Computed values

TiTaSi2 (P-6m2) (+2.4% uniaxial strain along [001], other dimensions held) was studied in MACE-MPA-0 (machine-learned potential) (remark: without LO-TO splitting), where its highest zone-center phonon equals 230 cm-1.
Cu2Cr2PAs (P4mm) was studied in PET-OMat-S (machine-learned potential) (remark: without LO-TO splitting), where its highest zone-center phonon equals 354 cm-1.
Sn3SSeTe (Cm) was studied in PET-OMAD-S (machine-learned potential) (remark: without LO-TO splitting), where its highest zone-center phonon equals 176 cm-1.
Measurements on unstrained SrS (NaCl type, Fm-3m) find a zone-centre TO phonon of 194 cm⁻¹. Within DFT (r2SCAN), rock-salt SrS (Fm-3m) (+3% uniaxial strain along [001]) (remark: without LO-TO splitting) is found to have a highest zone-center phonon of 192 cm-1.
Within SevenNet-0 (machine-learned potential), YPtBi (P4₂/mmc) (remark: without LO-TO splitting) is found to have a highest zone-center phonon of 172 cm-1.
Al3As2Sb (P3m1) (+1% biaxial strain in the (0001) plane) was studied in DFT (r2SCAN) (remark: without LO-TO splitting), where its highest zone-center phonon equals 375 cm-1.
RuSi₂ (Fm-3m) (keeping the NiSi₂ lattice) was studied in DFT-PBEsol (remark: without LO-TO splitting), where its highest zone-center phonon equals 368 cm-1.
Within DFT (r2SCAN), MgCdZnO₃ (P3m1) (remark: without LO-TO splitting) is found to have a highest zone-center phonon of 604 cm-1.
Within PET-OMat-S (machine-learned potential), In3Ga2N4As (Imm2) (remark: without LO-TO splitting) is found to have a highest zone-center phonon of 539 cm-1.
Ba₂BiNbO₆ (Fm-3m) was studied in MACE-MPA-0 (machine-learned potential) (remark: without LO-TO splitting), where its highest zone-center phonon equals 743 cm-1.
In experiments on MgSO4 (Pnma), the highest zone-centre phonon is 1256 cm⁻¹ (powder, Raman spectroscopy). MgSO4 (Cmcm) was studied in DFT-PBEsol (remark: without LO-TO splitting), where its highest zone-center phonon equals 1225 cm-1.
Ni₅CoSi₂Ge (Amm2) was studied in PET-OMat-S (machine-learned potential) (remark: without LO-TO splitting), where its highest zone-center phonon equals 396 cm-1.
Within PET-OMat-S (machine-learned potential), WTi3O8 (C2/m) (remark: without LO-TO splitting) is found to have a highest zone-center phonon of 707 cm-1.
GaAlAsSb (P3m1) was studied in optB88-vdW (remark: without LO-TO splitting), where its highest zone-center phonon equals 341 cm-1.
Measurements on unstrained ZnS (F-43m) find a highest zone-centre phonon of 277.5 cm⁻¹ (16 K, Raman scattering). zinc-blende ZnS (F-43m) (uniaxially strained by +1.6% along [001]) was studied in DFT-PBE (remark: without LO-TO splitting), where its highest zone-center phonon equals 259 cm-1.
In the lab, unstrained HgS (cinnabar, P3121) shows a highest zone-centre phonon of 347.6 cm⁻¹ (powder, Raman spectroscopy). Within Stillinger-Weber (force field), HgS (P6₃mc) (+0.75% (0001) biaxial strain) (remark: without LO-TO splitting) is found to have a highest zone-center phonon of 347 cm-1.
Within DFT-PBE, CoNiSi₄ (P4/mmm) (uniaxially strained by +2% along [001]) (remark: without LO-TO splitting) is found to have a highest zone-center phonon of 389 cm-1.
Ba₆AgIn (P-6m2) was studied in DFT-PBEsol (remark: without LO-TO splitting), where its highest zone-center phonon equals 95 cm-1.
In experiments on TiO2 (P42/mnm), the highest zone-centre phonon is 826 cm⁻¹ (rutile, B2g, highest Raman-active mode). Within PET-OMAD-S (machine-learned potential), rutile TiO2 (P42/mnm) (remark: without LO-TO splitting) is found to have a highest zone-center phonon of 783 cm-1.
La2PtSi6 (Amm2) was studied in PET-OMat-S (machine-learned potential) (remark: without LO-TO splitting), where its highest zone-center phonon equals 441 cm-1.
Within SevenNet-l3i5 (machine-learned potential), TiYTa2O8 (C2) (remark: without LO-TO splitting) is found to have a highest zone-center phonon of 751 cm-1.
Within DFT (LDA), CdAl2SnO6 (P-6m2) (remark: without LO-TO splitting) is found to have a highest zone-center phonon of 755 cm-1.
Within DFT-PBE, HfTa3C4 (Pm-3m) (at 5 GPa) (remark: without LO-TO splitting) is found to have a highest zone-center phonon of 672 cm-1.
B2 RuAl (-1.5% (001) biaxial strain) was studied in DFT-PBEsol (remark: without LO-TO splitting), where its highest zone-center phonon equals 337 cm-1.
Within DFT-PBEsol, TiSiC2 (P63mc) (remark: without LO-TO splitting) is found to have a highest zone-center phonon of 791 cm-1.
When Sn (β-Sn, I41/amd) is measured, the highest zone-centre phonon is 132.5 cm⁻¹ (Γ5 mode, neutron scattering). Within DFT (LDA), Sn (P6₃/mmc) (remark: without LO-TO splitting) is found to have a highest zone-center phonon of 197 cm-1.
GaInAsN (Pmm2) was studied in PET-OMat-S (machine-learned potential) (remark: without LO-TO splitting), where its highest zone-center phonon equals 424 cm-1.
CsLaFeTaO₆ (F-43m) was studied in PET-OMat-S (machine-learned potential) (remark: without LO-TO splitting), where its highest zone-center phonon equals 765 cm-1.
SnSb (P6/mmm) (at 1.5 GPa) was studied in DFT (LDA) (remark: without LO-TO splitting), where its highest zone-center phonon equals 141 cm-1.
matlockite (PbFCl) (P4/nmm) was studied in MACE-MPA-0 (machine-learned potential) (remark: without LO-TO splitting), where its highest zone-center phonon equals 286 cm-1.
When GaAs (P63mc) is measured, the highest zone-centre phonon is 267 cm⁻¹ (nanostructure, Raman scattering at room temperature). Within DFT-PBEsol, WZ GaAs (+1.5% (0001) biaxial strain) (remark: without LO-TO splitting) is found to have a highest zone-center phonon of 262 cm-1.
ZrSSe (C2/m) (uniaxially strained by +0.75% along [010]) was studied in PET-OMat-S+D3(BJ) (machine-learned potential) (remark: without LO-TO splitting), where its highest zone-center phonon equals 313 cm-1.